Compound  Space group  Case  observed  Functional  Remark  Result
rhombohedral Tl<sub>2</sub>O<sub>6</sub>BrCl  R3m, No. 160  -  -  GGA-PBEsol  -  mean electronic relative permittivity 3.661; long-wavelength refractive index (mean over directions) 1.913; birefringence (extraordinary less ordinary index) -0.184
tetragonal SnAu<sub>2</sub>BaSb  I-4m2, No. 119  neutral Sb vacancy defect, 25-atom supercell  -  optB88-vdW  -  density of states within about 0.4 eV of the Fermi level 0.459 states/eV per atom
tetragonal CrTi<sub>2</sub>Zr<sub>2</sub>N<sub>5</sub>  I4mm, No. 107  (110) surface, 8.7-Å-thick slab  -  PBEsol+DMFT  not the ground state  largest lasting moment of a d shell in the paramagnet 3.848 μB; largest instantaneous moment of a d shell 3.980 μB
orthorhombic SnAg<sub>2</sub>SiTe<sub>4</sub>  Fmm2, No. 42  neutral Ag vacancy defect, 32-atom supercell  -  GGA-PBEsol  -  density of states within about 0.4 eV of the Fermi level 0.288 states/eV per atom
orthorhombic CdPb<sub>2</sub>SeTe<sub>2</sub>  Imm2, No. 44  (100) surface, 8.7-Å-thick slab  -  r2SCAN meta-GGA  -  surface energy 0.3 J/m2
triclinic Ni<sub>2</sub>NbTe<sub>2</sub>Se  P-1, No. 2  neutral Se-on-Nb antisite defect, 36-atom supercell  -  rVV10  -  density of states within about 0.4 eV of the Fermi level 0.687 states/eV per atom
Nb4W3  R-3m  -  -  r2SCAN meta-GGA  -  lattice constant a 4.577 Å; lattice constant c 19.56 Å; density 12.96 g/cm³; mean distance to the nearest neighbour 2.778 Å; shortest distance between two atoms 2.759 Å
rhombohedral Ga<sub>8</sub>InZn<sub>6</sub>  R-3, No. 148  neutral Zn vacancy defect, 30-atom supercell  -  HSE06 hybrid DFT  -  density of states within about 0.4 eV of the Fermi level 0.297 states/eV per atom
Sc2Hf2Zr  R-3m  (10-11) surface, 8.2 Å film  -  HISS  -  work function 3.7 eV
NiGaF6  R-3  (10-10) surface, 4.2 Å film  -  r2SCAN meta-GGA  -  mean distance to the nearest neighbour 1.801 Å; distance between the film's outermost nuclei 4.941 Å; shortest distance between two atoms 1.721 Å
Pt<sub>2</sub>S<sub>3</sub>Se  -  neutral S-on-Se antisite defect in a sheet, 36-atom cell, chemical potentials of the pure elements  -  r2SCAN meta-GGA  -  formation energy 0.0 eV
stannite SnZnCu<sub>2</sub>Se<sub>4</sub>  -  -  SnZnCu2Se4 (I-4): band gap 0.98 eV (powder, diffuse reflectance)  HSE06 hybrid DFT  doubtful  calculated widest gap near the Fermi level 0.715 eV
paramontroseite VO<sub>2</sub>  -  substitutional Na impurity at the vanadium site, 1/8 substitution  -  GGA-PBEsol  -  density of states within about 0.4 eV of the Fermi level 0.364 states/eV per atom; spin polarisation near the Fermi level 66.56 %; net spin moment of the cell 4 μB; largest spin moment on one atom 0.961 μB
monoclinic SnPb<sub>4</sub>S<sub>2</sub>Se<sub>3</sub>  Cm, No. 8  (010) surface, 6.4-Å-thick slab  -  HSE06 hybrid DFT  -  surface energy 0.4 J/m2
Al<sub>3</sub>PdIr<sub>2</sub>Zr<sub>3</sub>  -  (10-10) film, ~12 Å thick, indexed on the ordered crystal's axes, outermost Zr replaced by Ti  -  HSE06 hybrid DFT  -  work function 4.3 eV
tetragonal BiSnAg<sub>2</sub>Au<sub>2</sub>  I4mm, No. 107  (100) surface, 4.1-Å-thick slab  -  r2SCAN meta-GGA  doubtful  density of states within about 0.2 eV of the Fermi level 0.389 states/eV per atom
tetragonal PdHf<sub>2</sub>Ge<sub>2</sub>  P4/mbm, No. 127  -  -  HSE12  -  density of states within about 0.2 eV of the Fermi level 0.278 states/eV per atom
rhombohedral LuFrS<sub>2</sub>  R-3m, No. 166  (11-20) surface, 6.0-Å-thick slab  -  r2SCAN+SOC  -  ionization potential 3.9 eV
TiIrPt2  P4/mmm  Au substituting for Pt, 1 in 16  -  r2SCAN+rVV10  -  density of states within about 0.4 eV of the Fermi level 0.476 states/eV per atom
V4MnAl  P4/mmm  (110) surface, 8.4 Å film  -  HSEsol  -  work function 4.8 eV
rhombohedral Ta<sub>4</sub>Hf<sub>3</sub>C<sub>7</sub>  R-3m, No. 166  -  -  HSE06 hybrid DFT  -  density of states within about 0.4 eV of the Fermi level 0.201 states/eV per atom
tetragonal Sr<sub>2</sub>SbBr  I4<sub>1</sub>/amd, No. 141  (110) surface, 9.2-Å-thick slab  -  GGA-PBEsol  -  electron affinity 2.7 eV
zircon-type CrGdO<sub>4</sub>  -  (110) surface, 10.1-Å-thick slab  -  GGA-PBEsol  -  magnetic moment 1.3 μB/atom
tetragonal In<sub>3</sub>Sc<sub>2</sub>YN<sub>6</sub>  P4/mmm, No. 123  neutral Sc vacancy defect, 48-atom supercell  -  GGA-PBEsol  doubtful: the moment doesn't fit the electron count, so bands are partly filled on this k-mesh  net spin moment of the cell 2.036 μB; largest spin moment on one atom 0.187 μB